First-principles data

NbW2S3Se3, two-dimensional crystal by rVV10 (remark: doubtful: it includes the strain energy of another functional's geometry) → formation energy per atom -0.63 eV per atom
KLiO (I4/mmm) by PBEsol → B_0 30 GPa
CoNiCu (C2), -4.5% (010) biaxial strain by PBEsol (remark: doubtful) → strain energy E_s 54.68 meV per atom
palladium diphosphide (PdP2) (C2/c) by r2SCAN → average nearest-neighbor distance at the 4-coordinate Pd site 2.347 angstrom
InBP2 (P3m1), with the lattice vectors of GaBP2 by PBE → average distance from each atom to its closest neighbor 2.057 angstrom, average nearest-neighbor distance at the 4-coordinate In site 2.369 angstrom
Hf2Si2SeS (P4mm), +1% uniaxial strain along [001] by rev-vdW-DF2 → volume per atom 17.4 A^3/atom
alpha-lithium metagallate by WC (remark: doubtful) → reciprocal of the direction-averaged inverse hole effective mass 1.510 m_e
SnCO4 (Cc) by RPBE (remark: doubtful: it relaxed to a cell whose proportions differ from the given one's by over 8%) → reciprocal of the direction-averaged inverse hole effective mass 7.180 m_e
WP2 (C2/m), +0.8% uniaxial strain along [010] by PBEsol → lattice constant a 8.463 angstrom, unit-cell edge length b 3.176 angstrom, lattice parameter c 7.439 angstrom, theoretical density 9.357 g/cm^3, average distance from each atom to its closest neighbor 2.382 angstrom, shortest bond length from P to its first coordination sphere 2.193 angstrom; vs lab value: WP2 (alpha, monoclinic OsGe2-type, C2/m): a = 8.49, b = 3.162, c = 7.456 Å (single crystal, single-crystal X-ray diffraction, on the paper's own axes); unstrained WP2 (α, C2/m): density = 9.3 g/cm³
SiS2 (P42/nmc) by PET-MAD-S 1.6 (machine-learned potential) (remark: doubtful: it includes the strain energy of another functional's geometry) → energy relative to the I-42d phase 39.21 meV per atom
2H-LiNbS2 (P63/mmc) by PW91 → volume per atom 16.2 A^3/atom; vs lab value: volume = 15.49 Å³/atom (diffraction)
BaSnO2S (P4/mmm) by CHGNet 0.3.0 (machine-learned potential) (remark: without LO-TO splitting) → highest phonon wavenumber at q = 0 (without LO–TO splitting) 453 cm-1
AlBN2 (P-4m2), -3.6% biaxial strain in the (001) plane by LDA (VWN) → average electron effective mass 0.51 m_e
SnSi9 (R3m) by GFN1-xTB (tight binding) (remark: without LO-TO splitting) → highest phonon wavenumber at q = 0 (without LO–TO splitting) 468 cm-1
TaWO4 (P-6m2), -0.75% (0001) biaxial strain by rVV10 (remark: doubtful) → strain energy E_s 2.618 meV per atom
Mo3ReS4Se4 (P3m1), -1% (0001) biaxial strain by GFN1-xTB (tight binding) (remark: doubtful: it relaxed to a cell whose proportions differ from the given one's by over 8%) → volume per atom 18.4 A^3/atom